| Compound | Space group | System | Functional | Remark | Result | observed |
|---|---|---|---|---|---|---|
| Ag2Cu2MgCdSi2Te8 | P1 | - | DFT (r2SCAN) | - | electronic permittivity by r2SCAN 8.85 | - |
| (C16H17ONSe)(C16H17O2N) | P1 | - | r2SCAN+D4 | - | bulk modulus 10 GPa | - |
| Tb4As2Se3 | Cm | - | r2SCAN+rVV10 | 4f moments left out | net moment 0.00 μB per atom | - |
| GeV2O7 | P-421m | - | r2SCAN+rVV10 | - | hole self-trapping energy 0.61 eV; depth of the self-trapped hole's level 1.79 eV | - |
| Cs4BaCaH8 (100) surface | Cmmm | - | DFT (r2SCAN) | - | surface energy 0.13 J/m² | - |
| TcSi23O48 | C2 | - | PBE0 | the magnetic order is undecided | net moment 0.04 μB per atom | - |
| SrGeO3 | P-1 | - | hybrid DFT (HSE06) | - | volume 16.3 Å³ per atom | SrGeO3 (C2/c): volume 15.91 Å³/atom (293 K, diffraction) |
| Au3TaSe4 | P-43m | - | r2SCAN+rVV10 | - | bulk modulus 35 GPa | - |
| Ba3Sr3Mn4Cr2O18 | P321 | - | DFT (r2SCAN) | the magnetic order is undecided | largest atomic moment 2.40 μB; magnetisation 0.12 T; lead of parallel spins over the best other order -99 meV per magnetic atom | - |
| Li2AgMg2In3S8 | P-4 | - | DFT (r2SCAN) | - | density 3.44 g/cm³; energy above competing phases 12 meV/atom; cohesive energy 3.64 eV/atom | - |
| Na2Sr7O8 (0001) surface | P-3m1 | - | band alignment in G0W0 (on r2SCAN's bands) | - | ionisation energy by G0W0 at the most stable face 3.97 eV; electron affinity by G0W0 -1.74 eV | - |
| KTi4Mo2N7 | P-3m1 | - | DFT (r2SCAN) | - | calculated band gap 0.00 eV | - |
| LuWC2 | Fd-3m | - | DFT (r2SCAN) | - | net moment 0.00 μB per atom | - |
| ZrMnNi4 | F-43m | (111) surface | RPBE | - | adsorption energy of whole N2 in RPBE -0.41 eV | - |
| Na3Be2ZnP3 (001) surface | Cmcm | - | DFT (r2SCAN) | - | surface energy 0.62 J/m² | - |
| full-Heusler ScCo2Ge (210) surface | - | - | DFT (r2SCAN) | - | work function 3.80 eV | - |
| TiAs | Fm-3m | - | DFT (r2SCAN) | - | volume 17.4 Å³ per atom | - |
| Y4ScN4F2 | P-3m1 | - | r2SCAN+rVV10 | - | net moment 0.00 μB per atom | - |
| Ga8Sb3Se8 | P-3 | - | r2SCAN+D4 | - | volume 27.5 Å³ per atom | - |
| Cs2HfSBr4 | P4/mmm | - | r2SCAN+rVV10 | - | bulk modulus 18 GPa | - |
| Ga2SiO5 | C2/c | F interstitial | r2SCAN, against HSE06's band edges | - | defect's acceptor level, above the valence-band top 2.45 eV; defect's deepest level, from the nearer band edge 2.45 eV | - |
| CdGaAlSe4 (101) surface | I-4 | - | r2SCAN+rVV10 | may be polar | surface energy 0.58 J/m² | - |
| MoAlB MAB phase (010) surface | Cmcm | - | DFT (r2SCAN) | - | surface energy 1.98 J/m² | - |
| CsSc9Te12 | P-31m | - | r2SCAN+rVV10 | the magnetic order is undecided | net moment 0.03 μB per atom | - |
| MgSi4O9 | P-1 | - | hybrid DFT (HSE06) | - | calculated band gap 6.97 eV | - |
| BaLa2NiO5 | P-421m | - | r2SCAN+U | - | shear modulus 41 GPa; Young's modulus 108 GPa | - |
| HfTi3C3N | R3m | (01-18) surface | RPBE | - | adsorption energy of N by RPBE -0.07 eV | - |
| GeTa2O6 | Cc | neutral Ge vacancy, Ge-rich | DFT (r2SCAN) | - | defect formation energy 1.81 eV | - |
| Ba2GeSi | Amm2 | - | r2SCAN+rVV10 | - | energy of formation -0.64 eV per atom | - |
| Zr11N12 | P-31m | - | DFT (r2SCAN) | - | net moment 0.00 μB per atom | - |
| AgTaMo2S6 | Cmc21 | element: Ag, temperature: 600, vacancies: 0 | PET-MAD corrected by r2SCAN+rVV10, by classical dynamics | - | log tracer diffusion coefficient of Ag (or its upper limit) at 600 K in the perfect crystal -4.53 log₁₀ of cm²/s; log10 of Ag's ionic conductivity (or its upper limit) at 600 K in the perfect crystal, in dynamics under a potential corrected by DFT -0.07 S/cm; activation energy of Ag's diffusion in the perfect crystal, in dynamics under a potential corrected by DFT 0.19 eV | - |
| IrPd2BiSbTe | Pnma | (010) surface | DFT (PBEsol) | - | work function 4.62 eV | - |